DFT results

CeCuGe (#194), ε_biax = +0.8% in the (0001) plane by AM05 -> net magnetic moment 0.29 μB per atom [experiment: unstrained CeCuGe (P63/mmc): saturation moment per atom = 0.4 μB (powder, 4.2 K, magnetization to 35 T extrapolated to zero field)]
NaLi3Sr2Se4 (Cm) by r²SCAN+rVV10 -> formation energy -1.75 eV per atom
cubic MnZrF6, ε_biax = +1% in the (001) plane by GGA-PBEsol (remark: doubtful: two programs disagree under PBEsol) -> lowest optical phonon at the zone centre (negative if imaginary) 38.80 cm⁻¹
HgSc2Se2Te2 (#5) by r²SCAN -> mean electron effective mass 0.42 electron masses
wurtzite BeTe, ε_biax = -1.2% in the (0001) plane by MS2 -> calculated band gap 2.44 eV [experiment: unstrained BeTe (F-43m): band gap = 2.8 eV (indirect)]
L12 Ni3In by r²SCAN -> lattice constant a 3.699 Å, density 9.546 g/cm³, mean distance to the nearest neighbour 2.615 Å [experiment: a = 3.75 Å (powder)]
ordered In0.2Al0.8Sb (#82) by r²SCAN (remark: without LO-TO splitting) -> highest zone-center phonon frequency 312 cm⁻¹
BeMg4Se5 (#82) by GGA-PBEsol -> lowest optical phonon at the zone centre (negative if imaginary) 83.45 cm⁻¹, mean electronic relative permittivity 5.084, long-wavelength refractive index (mean over directions) 2.255, birefringence (extraordinary less ordinary index) 0.003
GaAlPSb (#156) by r²SCAN -> mean electron effective mass 0.21 electron masses
ordered Sn0.5Ge3.5C (#119), ε_biax = -1% in the (100) plane by HSE (remark: doubtful) -> density of states within about 0.2 eV of the Fermi level 0.128 states/eV per atom
HfSn2SSe5 (#156) by HSE06+D3(BJ) -> mean electron effective mass 0.39 electron masses
FeRh2Sn (#139) by GGA-PBEsol (remark: not the ground state) -> density of states within about 0.4 eV of the Fermi level 1.212 states/eV per atom, highest zone-centre vibration of the computed cell 233.2 cm⁻¹, largest spin moment on one atom 3.059 μB